{"formula": "bütschliite K₂CaC₂O₆", "xc": "MACE-MPA-0 (machine-learned potential)", "volume [Å³/atom]": 15, "expt.": "volume = 13.83 Å³/atom (diffraction)"}
{"formula": "magnesium oxide MgO", "xc": "DFT-PBE", "volume [Å³/atom]": 10, "expt.": "volume = 9.34 Å³/atom (300 K, diffraction)"}
{"formula": "Ta2TiC3", "sg": "I4/mmm", "xc": "DFT-PBEsol", "volume [Å³/atom]": 11}
{"formula": "InB₃P₄", "sg": "P-43m", "xc": "rSCAN", "volume [Å³/atom]": 15}
{"formula": "InBSbP", "sg": "P3m1", "xc": "DFT-PBEsol", "volume [Å³/atom]": 20}
{"formula": "B2 TiRu", "case": "+3% equibiaxial strain in (110)", "xc": "DFT-PBE", "volume [Å³/atom]": 15, "expt.": "unstrained TiRu (Pm-3m): volume = 14.47 Å³/atom (diffraction)"}
{"formula": "HfTiB2", "sg": "P4/mmm", "xc": "DFT-PBEsol", "volume [Å³/atom]": 13}
{"formula": "In2ScN3", "sg": "P-3m1", "xc": "DFT-PBE", "volume [Å³/atom]": 12}
{"formula": "CaCN₂", "sg": "R-3m", "xc": "DFT-PBEsol", "volume [Å³/atom]": 14, "expt.": "volume = 14.54 Å³/atom (diffraction)"}
{"formula": "AlWCN", "sg": "P3m1", "xc": "optB86b-vdW", "volume [Å³/atom]": 12}
{"formula": "cadmium indium aluminum oxide CdInAlO₄", "sg": "R3m", "xc": "PET-OMat-S (machine-learned potential)", "volume [Å³/atom]": 13}
{"formula": "cubic Li₂S", "case": "at 5 gigapascals", "xc": "PET-OMAD-S (machine-learned potential)", "volume [Å³/atom]": 14, "expt.": "Li2S (Fm-3m) at ambient pressure: volume = 15.62 Å³/atom (diffraction)"}
{"formula": "YCu", "sg": "Pm-3m", "xc": "DFT (r2SCAN)", "volume [Å³/atom]": 21}
{"formula": "In₄SbP₃", "sg": "P-43m", "xc": "DFT-PBEsol", "volume [Å³/atom]": 28}
{"formula": "LaAl₂Ga₂ intermetallic", "sg": "P-3m1", "xc": "DFT (r2SCAN)", "volume [Å³/atom]": 23}
{"formula": "Ge₂Si", "sg": "I4₁/amd", "case": "+3% equibiaxial strain in (001)", "xc": "GFN1-xTB (tight binding)", "volume [Å³/atom]": 24}
{"formula": "Pt", "case": "at 10 gigapascals", "xc": "DFT (LDA)", "volume [Å³/atom]": 14, "expt.": "Pt (Fm-3m) at ambient pressure: volume = 15.09 Å³/atom (diffraction)"}
{"formula": "tin silicide SnSi₇", "sg": "P3m1", "xc": "DFT (LDA)", "volume [Å³/atom]": 21}
{"formula": "HfAu₂Sn intermetallic", "sg": "Fm-3m", "xc": "DFT (LDA)", "volume [Å³/atom]": 19}
{"formula": "tantalum nitride TaN", "sg": "P6₃mc", "xc": "DFT-PBE", "volume [Å³/atom]": 13, "expt.": "TaN (P6/mmm): volume = 11.31 Å³/atom (diffraction)"}
{"formula": "Ti₂RuAl intermetallic", "sg": "P4/mmm", "xc": "DFT-PBEsol", "volume [Å³/atom]": 15}
{"formula": "scandium gallium nitride ScGaN₂", "sg": "R-3m", "xc": "rSCAN", "volume [Å³/atom]": 10}
{"formula": "gallium aluminum arsenide GaAl₃As₄", "sg": "R3m", "xc": "DFT (LDA)", "volume [Å³/atom]": 22}
{"formula": "Al", "sg": "I4₁/amd", "xc": "DFT (r2SCAN)", "volume [Å³/atom]": 19, "expt.": "Al (Fm-3m): volume = 16.60 Å³/atom (diffraction)"}
{"formula": "purple plague (AuAl₂)", "xc": "WC", "volume [Å³/atom]": 18, "expt.": "volume = 18.00 Å³/atom (diffraction)"}
{"formula": "calcium zinc antimonide CaZn₂Sb₂", "sg": "P-3m1", "xc": "DFT (r2SCAN)", "volume [Å³/atom]": 25, "expt.": "volume = 25.50 Å³/atom (diffraction)"}
{"formula": "3C-SiC", "sg": "F-43m", "case": "[110] axis strained uniaxially by -2.4%", "xc": "GFN1-xTB (tight binding)", "volume [Å³/atom]": 11, "expt.": "unstrained SiC (F-43m): volume = 10.35 Å³/atom (diffraction)"}
{"formula": "sodium lithium oxide Na₇LiO₄", "sg": "P-43m", "xc": "DFT-PBE", "volume [Å³/atom]": 14}
{"formula": "cubic Mg₂Si", "case": "[110] axis strained uniaxially by -1.5%", "xc": "DFT-PBEsol", "volume [Å³/atom]": 21, "expt.": "unstrained Mg2Si (Fm-3m): volume = 21.34 Å³/atom (diffraction)"}
{"formula": "Sc2AlN3", "sg": "P-3m1", "xc": "DFT-PBEsol", "volume [Å³/atom]": 10}
{"formula": "brucite MgH₂O₂", "case": "+1% equibiaxial strain in (0001)", "xc": "r2SCAN+rVV10", "volume [Å³/atom]": 8, "expt.": "unstrained MgH2O2 (P-3m1): volume = 8.15 Å³/atom (diffraction)"}
{"formula": "half-Heusler LiZnAs", "sg": "F-43m", "xc": "DFT (LDA)", "volume [Å³/atom]": 16}